Crystal	Space group	Case	Method	Remark	Result	measured
gamma-AlTi	P4/mmm	-	r²SCAN	-	volume 16.0 Å³ per atom	-
SnCuNa	P6$_{3}$/mmc	-	TPSS	-	density of states within about 0.2 eV of the Fermi level 0.368 states/eV per atom	-
Si$_{2}$CGe	I$\bar{4}$2d	(100)-plane biaxial strain: +1.5%	LDA	-	energy relative to the unstrained cell 5.254 meV/atom; mean in-plane stress, positive in tension 3.816 GPa	-
PdSeS	P2$_{1}$/c	+0.5% [001] uniaxial strain	r2SCAN+rVV10	without LO-TO splitting	highest zone-center phonon frequency 446 cm⁻¹	-
YScGaN3	P3m1	-	GGA-PBEsol	-	computed smallest direct gap 1.717 eV	-
V$_{4}$TiSi$_{3}$	I4/mcm	-	revTPSS	-	density of states within about 0.4 eV of the Fermi level 0.801 states/eV per atom	-
Pb3Si3N8	P-6	-	r²SCAN	-	computed band gap 0.34 eV	-
NiSi2	Fm-3m	at 6 GPa	GGA-PBEsol	-	computed band gap 0.00 eV	-
Sn$_{5}$Si$_{3}$C$_{4}$	Pm	-	GGA-PBE	-	formation energy 0.60 eV per atom	-
HfTi$_{2}$CN$_{2}$	I4mm	(001)-plane biaxial strain: +1.2%	PET-MAD-S 1.6 (machine-learned potential)	-	energy relative to the unstrained cell 5.639 meV/atom; mean in-plane stress, positive in tension 6.899 GPa	-
BiLi$_{2}$AsF$_{12}$	P$\bar{1}$	+0.5% [001] uniaxial strain	GGA-PBE	-	energy relative to the unstrained cell -0.102 meV/atom; uniaxial stress, positive in tension 0.115 GPa	-
alpha-quartz GeO$_{2}$	P3$_{1}$21	-	rigid-ion Morse (force field)	-	lowest optical phonon at the zone centre (negative if imaginary) 102.8 cm⁻¹	-
PdCo$_{3}$Si$_{4}$	R3	+1% [0001] uniaxial strain	GFN1-xTB (tight binding)	-	volume 12.3 Å³ per atom	-
Y2Sc2InN5	Cm	-	GGA-PBEsol	-	hole mass (harmonic mean over directions) 0.463 m_e	-
ZrHfSr$_{2}$O$_{6}$	P4/mmm	-	MACE-MPA-0 (machine-learned potential)	-	volume 14.5 Å³ per atom	-
InS	-	sheet	LDA	-	hole mass (harmonic mean over directions) 2.576 m_e	-
Ti$_{2}$ZnMgO$_{6}$	Cm	-	revPBE	doubtful: it includes the strain energy of another functional's geometry	formation energy -2.44 eV per atom	-
Co$_{2}$Pd	P$\bar{3}$m1	-	PET-OMat-S (machine-learned potential)	without LO-TO splitting	highest zone-center phonon frequency 281 cm⁻¹	-
RbScRu2O6	I-42m	-	MACE-MPA-0 (machine-learned potential)	-	formation energy -1.60 eV per atom	-
rock-salt YAs	-	-	RPBE	-	density of states within about 0.2 eV of the Fermi level 0.105 states/eV per atom	-
GeSc$_{2}$SeTe$_{3}$	Imm2	0.5 GPa	r²SCAN	doubtful: the k-points may have missed a band edge, or a crossing of bands	computed band gap 0.40 eV	-
AlGa$_{4}$InP$_{6}$	R3	-	r2SCAN+D3(BJ)	-	static dielectric constant 11.0	-
elpasolite AlNaK$_{2}$F$_{6}$	-	(111)-plane biaxial strain: +1%	r²SCAN	-	volume 13.4 Å³ per atom	unstrained AlNaK2F6 (Fm-3m): volume = 13.36 Å³/atom (diffraction)
Ti$_{3}$LiSe$_{6}$	P$\bar{3}$m1	(0001)-plane biaxial strain: +1.2%	SCAN	-	density of states within about 0.2 eV of the Fermi level 0.419 states/eV per atom	-
HfW2TiSi8	Amm2	-	GGA-PBEsol	-	density of states within about 0.4 eV of the Fermi level 0.414 states/eV per atom	-
Zr2TiPtSi4	Pm	+1% biaxial strain in the (001) plane	GGA-PBE	-	density of states within about 0.2 eV of the Fermi level 0.493 states/eV per atom; energy relative to the unstrained cell 1.185 meV/atom; mean in-plane stress, positive in tension 0.293 GPa	-
PbInNb$_{6}$	Pm$\bar{3}$	(001)-plane biaxial strain: -1.5%	GGA-PBEsol	-	volume 18.1 Å³ per atom	-
InScO$_{3}$	P6$_{3}$/mmc	-	r²SCAN	-	volume 12.8 Å³ per atom	-
Ge$_{3}$Si	P3m1	-2.25% (0001) biaxial strain, out-of-plane dimension fixed	PET-OMat-S (machine-learned potential)	-	energy relative to the unstrained cell 12.83 meV/atom; mean in-plane stress, positive in tension -4.170 GPa	-
Ni$_{2}$FeMn	P4/mmm	(001)-plane biaxial strain: -1%	GGA-PBEsol	-	density of states within about 0.4 eV of the Fermi level 0.986 states/eV per atom; largest spin moment on one atom 2.683 μB; energy relative to the unstrained cell 2.266 meV/atom; mean in-plane stress, positive in tension -2.929 GPa	-
Sr2NbTiO6	P4/mmm	-0.5% biaxial strain in the (001) plane	PET-OMat-S (machine-learned potential)	-	energy relative to the unstrained cell 0.714 meV/atom; mean in-plane stress, positive in tension -1.784 GPa	-
ScZn$_{2}$CuSe$_{4}$	I$\bar{4}$2m	-	GGA-PBE	-	lowest optical phonon at the zone centre (negative if imaginary) 59.33 cm⁻¹	-